Computed values

HSE06 run on ordered Ga0.4Al0.6N (space group Imm2, orthorhombic) finished: lattice constant a = 3.125 Å, lattice constant b = 15.62 Å, lattice constant c = 4.411 Å, density = 4.478 g/cm³, mean distance to the nearest neighbour = 1.898 Å, shortest distance from Al to its first shell of neighbours = 1.885 Å
r2SCAN run on BiTe (space group P63/mmc) finished: formation energy = 0.01 eV per atom [measured: BiTe (P-3m1): formation enthalpy = -34 kJ/mol (298 K, EMF of concentration cells)]